HSE03 gives tetragonal TiZrBa2O6 in P4/mmm (under an applied pressure of 8 GPa) a theoretical E_g^dir of 3.759 eV.
GGA-PBEsol gives monoclinic ordered Mg0.25Zn0.75O in Pm (+1.5% shear deformation between [001] and [100]) a theoretical E_g^dir of 1.218 eV. In the lab, Mg0.25Zn0.75O (alloy, wurtzite, P63mc) shows a band gap of 3.8 eV (film, 300 K, optical absorption).